{"compound": "orthorhombic TiIr", "space_group": "Cmmm, no. 65", "system": "-0.75% biaxial strain in the (001) plane", "method": "DFT-r2SCAN", "lattice constant a [Å]": 5.893, "lattice constant b [Å]": 6.791, "lattice constant c [Å]": 2.937, "density [g/cm³]": 13.57, "mean distance to the nearest neighbour [Å]": 2.648, "shortest distance from Ir to its first shell of neighbours [Å]": 2.648}
{"compound": "monoclinic YAgSn2S4", "space_group": "P2/m, no. 10", "method": "DFT-r2SCAN", "lattice constant a [Å]": 6.851, "lattice constant b [Å]": 4.020, "lattice constant c [Å]": 7.114, "density [g/cm³]": 5.047, "mean distance to the nearest neighbour [Å]": 2.803, "β of the conventional cell [°]": 109.2}
{"compound": "tetragonal CdAs2", "space_group": "I4122, no. 98", "experiment": "a = 7.95, c = 4.68 Å (tetragonal), density = 5.88 g/cm³ (tetragonal)", "method": "DFT-r2SCAN", "lattice constant a [Å]": 8.051, "lattice constant c [Å]": 4.708, "density [g/cm³]": 5.709, "mean distance to the nearest neighbour [Å]": 2.536}
{"compound": "O3-NaCoO2", "space_group": "R-3m", "system": "-1% biaxial strain in the (0001) plane", "experiment": "unstrained NaCoO2 (O3-type layered, R-3m): a = 2.886, c = 15.587 Å (300 K, hexagonal setting, synchrotron powder XRD)", "method": "DFT-PBEsol", "lattice constant a [Å]": 2.862, "lattice constant c [Å]": 15.54, "density [g/cm³]": 5.148, "mean distance to the nearest neighbour [Å]": 2.016, "shortest distance from O to its first shell of neighbours [Å]": 1.917, "longest distance from O to its first shell of neighbours [Å]": 1.917}
{"compound": "rhombohedral SiP", "space_group": "R3m, no. 160", "experiment": "SiP (Cmc21): density = 2.4 g/cm³ (powder)", "method": "r2SCAN+D3(BJ)", "lattice constant a [Å]": 3.504, "lattice constant c [Å]": 22.86, "density [g/cm³]": 2.421, "mean distance to the nearest neighbour [Å]": 2.254}
{"compound": "rhombohedral ordered Mg0.4Zn0.6O", "space_group": "R3m, no. 160", "method": "DFT-HSE06", "lattice constant a [Å]": 3.233, "lattice constant c [Å]": 39.42, "density [g/cm³]": 4.535, "mean distance to the nearest neighbour [Å]": 1.972}
{"compound": "orthorhombic ordered Mg0.5Cd0.5Se0.25Te0.75", "space_group": "Amm2, no. 38", "method": "DFT-r2SCAN", "lattice constant a [Å]": 4.525, "lattice constant b [Å]": 9.062, "lattice constant c [Å]": 12.74, "density [g/cm³]": 4.673, "mean distance to the nearest neighbour [Å]": 2.715}
{"compound": "Tl2Pb2S3", "space_group": "C2/m", "system": "+2% biaxial strain in the (001) plane", "method": "r2SCAN+rVV10", "lattice constant a [Å]": 14.21, "lattice constant b [Å]": 4.227, "lattice constant c [Å]": 6.638, "density [g/cm³]": 7.672, "mean distance to the nearest neighbour [Å]": 2.787, "shortest distance from Tl to its first shell of neighbours [Å]": 2.925}
{"compound": "HP-Bi2O3", "system": "+0.8% biaxial strain in the (0001) plane", "experiment": "unstrained Bi2O3 (bismite, P21/c): density = 9200 kg/m³, or 9.2 g/cm³ (298 K)", "method": "DFT-r2SCAN", "lattice constant a [Å]": 7.866, "lattice constant c [Å]": 6.079, "density [g/cm³]": 9.502, "mean distance to the nearest neighbour [Å]": 2.120, "shortest distance from O to its first shell of neighbours [Å]": 2.115, "longest distance from O to its first shell of neighbours [Å]": 2.407}
{"compound": "rhombohedral perovskite BiAlO3", "experiment": "a = 5.375, c = 13.393 Å (trigonal), density = 8.201 g/cm³ (perovskite, from unit-cell volume)", "method": "DFT-r2SCAN", "lattice constant a [Å]": 5.369, "lattice constant c [Å]": 13.33, "density [g/cm³]": 8.504, "mean distance to the nearest neighbour [Å]": 1.961, "mean distance from Al to its 6 nearest neighbours [Å]": 1.924}
{"compound": "rhombohedral CsTlBr2", "space_group": "R-3m, no. 166", "method": "DFT-r2SCAN", "lattice constant a [Å]": 4.947, "lattice constant c [Å]": 24.17, "density [g/cm³]": 4.833, "mean distance to the nearest neighbour [Å]": 3.444}
{"compound": "IrPdCuAl", "space_group": "F-43m", "method": "DFT-r2SCAN", "lattice constant a [Å]": 5.974, "density [g/cm³]": 12.12, "mean distance to the nearest neighbour [Å]": 2.587}
{"compound": "orthorhombic ordered Ga0.5Al0.5As0.75Sb0.25", "space_group": "Cmm2, no. 35", "system": "+3% uniaxial strain along [010]", "method": "DFT-HSE06", "lattice constant a [Å]": 8.201, "lattice constant b [Å]": 8.459, "lattice constant c [Å]": 5.722, "density [g/cm³]": 4.517, "mean distance to the nearest neighbour [Å]": 2.499, "shortest distance from Sb to its first shell of neighbours [Å]": 2.597}
{"compound": "orthorhombic TiSi3C4", "space_group": "Amm2, no. 38", "method": "DFT-r2SCAN", "lattice constant a [Å]": 3.132, "lattice constant b [Å]": 6.315, "lattice constant c [Å]": 8.920, "density [g/cm³]": 3.391, "mean distance to the nearest neighbour [Å]": 1.903}
{"compound": "orthorhombic AgPS", "space_group": "Pnma, no. 62", "system": "-2.4% biaxial strain in the (001) plane", "method": "DFT-r2SCAN", "lattice constant a [Å]": 11.71, "lattice constant b [Å]": 3.457, "lattice constant c [Å]": 6.025, "density [g/cm³]": 4.656, "mean distance to the nearest neighbour [Å]": 2.181, "shortest distance from P to its first shell of neighbours [Å]": 2.069}
{"compound": "PtAgCu2", "space_group": "I4/mmm", "method": "DFT-r2SCAN", "lattice constant a [Å]": 4.040, "lattice constant c [Å]": 6.777, "density [g/cm³]": 12.91, "mean distance to the nearest neighbour [Å]": 2.636}
{"compound": "KNa2TlBrCl3", "space_group": "Pm", "method": "DFT-HSE06", "lattice constant a [Å]": 7.436, "lattice constant b [Å]": 4.297, "lattice constant c [Å]": 7.616, "density [g/cm³]": 3.430, "mean distance to the nearest neighbour [Å]": 2.964, "β of the conventional cell [°]": 108.9}
{"compound": "MgAg2Al2", "space_group": "C2/m", "system": "at 1.5 GPa", "method": "DFT-r2SCAN", "lattice constant a [Å]": 13.19, "lattice constant b [Å]": 4.437, "lattice constant c [Å]": 2.995, "density [g/cm³]": 5.704, "mean distance to the nearest neighbour [Å]": 2.711, "shortest distance from Ag to its first shell of neighbours [Å]": 2.642}
{"compound": "Li2MgZnN2", "space_group": "R3m", "method": "DFT-r2SCAN", "lattice constant a [Å]": 3.476, "lattice constant c [Å]": 16.98, "density [g/cm³]": 3.689, "mean distance to the nearest neighbour [Å]": 2.095}
{"compound": "orthorhombic MgCrO4", "space_group": "Cmcm, no. 63", "experiment": "a = 5.497, b = 8.368, c = 6.147 Å (diffraction, on the paper's own axes)", "method": "DFT-r2SCAN", "lattice constant a [Å]": 5.498, "lattice constant b [Å]": 8.318, "lattice constant c [Å]": 6.330, "density [g/cm³]": 3.219, "mean distance to the nearest neighbour [Å]": 1.720, "mean distance from Cr to its 4 nearest neighbours [Å]": 1.657}
{"compound": "SrPdZnGa", "space_group": "Cm", "method": "DFT-r2SCAN", "lattice constant a [Å]": 7.584, "lattice constant b [Å]": 4.379, "lattice constant c [Å]": 6.042, "density [g/cm³]": 5.997, "mean distance to the nearest neighbour [Å]": 2.714, "mean distance from Pd to its 6 nearest neighbours [Å]": 2.602}
{"compound": "PbSi3CGe3", "space_group": "Amm2", "method": "DFT-r2SCAN", "lattice constant a [Å]": 3.679, "lattice constant b [Å]": 8.295, "lattice constant c [Å]": 10.09, "density [g/cm³]": 5.621, "mean distance to the nearest neighbour [Å]": 2.248, "shortest distance from Si to its first shell of neighbours [Å]": 1.948}
{"compound": "Sc3InS", "space_group": "Pm-3m", "method": "DFT-r2SCAN", "lattice constant a [Å]": 4.805, "density [g/cm³]": 4.218, "mean distance to the nearest neighbour [Å]": 2.601}
{"compound": "tetragonal ordered Mg0.25Cd0.5Hg0.25S", "space_group": "I-42m, no. 121", "system": "+1% biaxial strain in the (001) plane", "method": "DFT-r2SCAN", "lattice constant a [Å]": 5.884, "lattice constant c [Å]": 11.52, "density [g/cm³]": 4.812, "mean distance to the nearest neighbour [Å]": 2.492, "shortest distance from Hg to its first shell of neighbours [Å]": 2.578, "longest distance from Hg to its first shell of neighbours [Å]": 2.578}
{"compound": "rhombohedral BeHg3TeS3", "space_group": "R3m, no. 160", "system": "-1.6% uniaxial strain along [1-100]", "method": "DFT-HSE06", "lattice constant a [Å]": 8.060, "lattice constant c [Å]": 10.35, "density [g/cm³]": 7.059, "mean distance to the nearest neighbour [Å]": 2.307, "shortest distance from Hg to its first shell of neighbours [Å]": 2.483, "longest distance from Hg to its first shell of neighbours [Å]": 2.739}
{"compound": "rhombohedral LaTlS2", "space_group": "R-3m, no. 166", "method": "DFT-r2SCAN", "lattice constant a [Å]": 4.275, "lattice constant c [Å]": 22.25, "density [g/cm³]": 5.763, "mean distance to the nearest neighbour [Å]": 3.001}
{"compound": "tetragonal Mg3BN3", "space_group": "P4/mmm, no. 123", "system": "+1% biaxial strain in the (001) plane", "experiment": "Mg3BN3 (tetragonal, high-pressure phase): density = 2.75 g/cm³", "method": "DFT-r2SCAN", "lattice constant a [Å]": 3.108, "lattice constant c [Å]": 7.819, "density [g/cm³]": 2.765, "mean distance to the nearest neighbour [Å]": 1.750, "shortest distance from B to its first shell of neighbours [Å]": 1.342, "longest distance from B to its first shell of neighbours [Å]": 1.342}
{"compound": "wolframite-type ScTaO4", "system": "-0.75% biaxial strain in the (010) plane", "method": "DFT-HSE06", "lattice constant a [Å]": 4.765, "lattice constant b [Å]": 5.728, "lattice constant c [Å]": 5.071, "density [g/cm³]": 6.959, "mean distance to the nearest neighbour [Å]": 1.946, "shortest distance from Sc to its first shell of neighbours [Å]": 2.074}
{"compound": "V2MoZn", "space_group": "Immm", "method": "DFT-PBEsol", "lattice constant a [Å]": 4.255, "lattice constant b [Å]": 4.254, "lattice constant c [Å]": 6.022, "density [g/cm³]": 8.019, "mean distance to the nearest neighbour [Å]": 2.606, "mean distance from Zn to its 8 nearest neighbours [Å]": 2.606}
{"compound": "Mo2IrRh", "space_group": "I4/mmm", "method": "DFT-r2SCAN", "lattice constant a [Å]": 3.878, "lattice constant c [Å]": 7.774, "density [g/cm³]": 13.83, "mean distance to the nearest neighbour [Å]": 2.742}
{"compound": "tetragonal ordered K0.5Na0.5CdBi", "space_group": "P4mm, no. 99", "method": "DFT-r2SCAN", "lattice constant a [Å]": 4.806, "lattice constant c [Å]": 8.278, "density [g/cm³]": 6.122, "mean distance to the nearest neighbour [Å]": 3.193, "mean distance from Bi to its 4 nearest neighbours [Å]": 3.043}
{"compound": "wurtzite Si0.5Ge0.5", "method": "DFT-HSE06", "lattice constant a [Å]": 3.910, "lattice constant c [Å]": 6.455, "density [g/cm³]": 3.914, "mean distance to the nearest neighbour [Å]": 2.399, "shortest distance from Ge to its first shell of neighbours [Å]": 2.399, "longest distance from Ge to its first shell of neighbours [Å]": 2.416}